With r²SCAN+SOC, we obtain for Nb2CSb in R-3m a density of states N(E) averaged over approximately E_F ± 0.4 eV of 0.597 states/eV per atom. Calculations on the CsI2Br(001) surface in No. 62 (14.5-Å-thick slab) with DFT-r2SCAN yield a CBM depth below vacuum of 4.03 eV. With DFT-HSE06, we obtain for a Lu_Ti center in ilmenite NiTiO3 (sublattice concentration 1/8) (remark: not the ground state; doubtful: it includes the strain energy of another functional's geometry) a substitutional energy of 2.79 eV. Calculations on Fe substituting for Ni in Sr2NiSi3 in Pmm2 (1 in 4) with r²SCAN+rVV10 yield a density of states N(E) averaged over approximately E_F ± 0.4 eV of 0.372 states/eV per atom, a spin polarization P close to the Fermi level of -0.11 %, a total magnetic moment per cell of 2.375 Bohr magnetons and a largest atomic spin magnetic moment of 2.605 Bohr magnetons. With MS1, we obtain for the InSb-IV(110) surface in No. 63 (4.3-Å-thick slab) (remark: doubtful: the cells may differ in a second way, such as a distortion that only some of them made, so their differences needn't come from the stated change) a density of states N(E) averaged over approximately E_F ± 0.2 eV of 0.506 states/eV per atom. With DFT-r2SCAN, we obtain for a neutral Al vacancy (next to 4 Al, 1 Nb and 7 Ti) in Ti5NbAl6 in Immm (36-atom cell, from the pure elements) a ΔE_f of 3.10 eV. With DFT-r2SCAN, we obtain for the intermetallic AgCu5(100) surface in No. 65 (10.9-Å-thick slab) an E_vac − E_F of 4.50 eV. With rev-vdW-DF2, we obtain for a B_i^{0} center in intermetallic ScPt6Al in No. 123 (periodic cell with 32 atoms) a density of states N(E) averaged over approximately E_F ± 0.4 eV of 0.483 states/eV per atom. Calculations on the intermetallic CaScTiPt2(100) surface in No. 119 (10.9-Å-thick slab) with DFT-PBEsol yield a calculated electronic band gap of 0.00 eV. With vdW-DF-cx, we obtain for the (100) surface of lanthanum nickel tin phosphide (LaNi2SnP) in No. 129 (10.6-Å-thick slab) a density of states N(E) averaged over approximately E_F ± 0.2 eV of 0.664 states/eV per atom. With DFT-r2SCAN, we obtain for AgSn2Bi in Cmcm an E_f of 0.16 eV per atom. Calculations on a Sc_Ir center in B2 IrAl in No. 221 (doped with 12.5% scandium) with DFT-HSE06 yield a density of states N(E) averaged over approximately E_F ± 0.4 eV of 0.269 states/eV per atom. With rev-vdW-DF2, we obtain for a sheet of Hf2ZrTaS8 in C2/m (1 layer) (remark: doubtful: it includes the strain energy of another functional's geometry) an E_f of -1.55 eV per atom. Calculations on a Pt_Cu center in intermetallic AgCuIn4 in No. 69 (sublattice concentration 1/4) with DFT-HSE06 (remark: doubtful: it includes the strain energy of another functional's geometry) yield a substitutional energy of -1.60 eV. Calculations on ordered Al0.125In0.875 in No. 187 with PET-MAD-S 1.6 (machine-learned potential) yield an average volume per atom of 24.9 Å³/atom. With DFT-PBEsol, we obtain for the intermetallic RhZn(110) surface in No. 221 (10.5-Å-thick slab) an E_vac − E_F of 4.96 eV. Calculations on the (10-10) surface of CdO in P63/m (12.3 Å film) with DFT-HSE06 yield a CBM depth below vacuum of 4.63 eV. Calculations on Si2GeN4 in No. 11 with MACE-MPA-0 (machine-learned potential) yield an average volume per atom of 11.2 Å³/atom. Calculations on erbium nickel silicide (ErNi3Si2) in No. 191 with DFT-r2SCAN yield an average volume per atom of 13.6 Å³/atom. With HISS, we obtain for the intermetallic La2Cu3Ga6(10-10) surface in No. 189 (6.6-Å-thick slab) a calculated electronic band gap of 0.00 eV. With r²SCAN+D3(BJ)-ATM, we obtain for lanthanum platinum germanide (La3Pt2Ge4) in No. 12 a density of states N(E) averaged over approximately E_F ± 0.2 eV of 0.451 states/eV per atom. Calculations on the intermetallic Nb5In2(100) surface in No. 12 (5.0-Å-thick slab) with GAM yield a calculated electronic band gap of 0.00 eV. With DFT-PBEsol, we obtain for a V_Fe^{0} center in intermetallic Mn7Fe in No. 225 (periodic cell with 32 atoms) a mean outward NN displacement Δr around the defect of -0.043 Å and a largest host-atom relaxation distance of 0.043 Å. With DFT-HSE06, we obtain for the (110) surface of lead hafnium oxide (PbHfO3) in No. 12 (3.7-Å-thick slab) a calculated electronic band gap of 4.52 eV. Measurements on bulk PbHfO3 (perovskite, Pbam) find a band gap of 3.4 eV (optical measurement).